First-principles data

AlI3 (space group P21/c) / r2SCANh / lattice constant a: 9.827 Å / lattice constant b: 6.317 Å / lattice constant c: 12.287 Å / cell angle β: 108.15 degrees
antifluorite dirubidium sulfide (space group Fm-3m) / RPBE / lattice constant a: 8.019 Å; vs measured: a = 7.65 Å
inyoite (CaB3O3(OH)5·4H2O) / DFT (PBEsol) / lattice constant a: 8.156 Å / lattice constant b: 11.949 Å / lattice constant c: 10.465 Å / cell angle β: 114.14 degrees
1T-zirconium(IV) selenide / OFR2 / lattice constant a: 3.764 Å / lattice constant c: 6.234 Å; vs measured: a = 3.79, c = 6.18 Å (CdI2 type)